Computed values

Q: What does revPBE give for the (110) surface of zinc-blende GaAs (F-43m) (4.0 Å film)?
A: The VBM depth below vacuum is 5.1 eV.
Experiment gives it an ionisation energy of 5.56 eV ((110) face).

Q: What does PBEsol give for theta-alumina(100) (5.8 Å film)?
A: The VBM depth below vacuum is 7.0 eV.

Task: estimate the HSE06 result for an isolated sheet of SnSSe (remark: doubtful).
Answer: VBM depth below vacuum 6.8 eV

Task: estimate the PBE+D3(BJ) result for the (11-20) surface of wurtzite CdSe (P63mc) (8.6 Å film).
Answer: VBM depth below vacuum 5.9 eV
Experimentally, CdSe (P63mc) has an ionisation energy of 6.62 eV (photoemission).

Task: estimate the PBE result for chalcopyrite copper indium sulfide(110) (5.9 Å film).
Answer: VBM depth below vacuum 5.2 eV
When CuInS2 (I-42d) is measured, the ionisation energy is 5.05 eV.

Task: estimate the r2SCAN result for rhombohedral ScGaO3(11-20) (R3c, rhombohedral) (5.2 Å film).
Answer: VBM depth below vacuum 6.8 eV

Task: estimate the PBE result for monoclinic ordered Cs0.5Rb0.5LuSe2(010) (C2/m, monoclinic) (8.4 Å film).
Answer: VBM depth below vacuum 4.3 eV

Task: estimate the PBE result for the (100) surface of Sc4InN5 (I4/m) (10.8 Å film).
Answer: VBM depth below vacuum 3.9 eV